{"formula": "monoclinic ordered Hf0.5Zr1.5NiGeSi", "sg": "Cm, no. 8", "case": "at 10 gigapascals", "xc": "PET-OMat-S (machine-learned potential)", "V/N [Å³/atom]": 15.4}
{"formula": "monoclinic Al6N3As2P", "sg": "Cm, no. 8", "xc": "r2SCAN", "formation energy from the elements [eV/atom]": -0.88}
{"formula": "tetragonal SrTa2O6 (strontium metatantalate)", "sg": "P4/mmm, no. 123", "xc": "HSE06", "unit-cell parameter a [angstrom]": 3.929, "c-axis lattice parameter [angstrom]": 7.957, "calculated density [g/cc]": 7.375, "average nearest-neighbor distance ⟨dNN⟩ [angstrom]": 2.044, "minimum first-shell coordination distance d_min of Ta [angstrom]": 1.906, "largest Ta–ligand distance in the first coordination shell [angstrom]": 2.073}
{"formula": "monoclinic C12Cl8N4O2", "sg": "C2/m, no. 12", "xc": "r²SCAN+D3(BJ)", "directionally averaged hole effective mass (harmonic mean) [mₑ]": 1.985}
{"formula": "tetragonal In4Sc5Ge", "sg": "P4/mmm, no. 123", "xc": "r2SCAN", "unit-cell parameter a [angstrom]": 3.209, "c-axis lattice parameter [angstrom]": 21.02, "calculated density [g/cc]": 5.803, "average nearest-neighbor distance ⟨dNN⟩ [angstrom]": 3.063, "minimum first-shell coordination distance d_min of Ge [angstrom]": 2.902, "largest Ge–ligand distance in the first coordination shell [angstrom]": 3.209}
{"formula": "tetragonal Al5Co4W", "sg": "P4/mmm, no. 123", "xc": "PET-OMat-S (machine-learned potential)", "lowest ω_opt(Γ) (< 0 if imaginary) [cm⁻¹]": 81.32}
{"formula": "Co3Pd4Ni", "sg": "Pmm2", "case": "+1% uniaxial strain along [010]", "xc": "PBEsol", "V/N [Å³/atom]": 12.8}
{"formula": "monoclinic C4H7I2NS2", "sg": "Cc, no. 9", "measured": "volume = 15.58 Å³/atom (293 K, diffraction)", "xc": "r2SCAN", "V/N [Å³/atom]": 15.9}
{"formula": "orthorhombic CdPb3S4", "sg": "Pmm2, no. 25", "xc": "PBEsol", "remark": "doubtful: the gap is so narrow that the bands may be crossed or inverted", "calculated direct band gap [eV]": 0.144}
{"formula": "trigonal Sn3S2Se2Te2", "sg": "P3m1, no. 156", "case": "at the lattice parameters of Pt3S2Se2Te2", "xc": "rev-vdW-DF2", "near-Fermi-level density of states (DOS, window half-width ≈ 0.2 eV) [states/eV per atom]": 0.351}
{"formula": "tetragonal AlNi5Re", "sg": "P4/mmm, no. 123", "xc": "HSE06", "formation energy from the elements [eV/atom]": 0.11}
{"formula": "Al2GaSb2As", "sg": "I4mm", "xc": "PBEsol", "V/N [Å³/atom]": 21.6}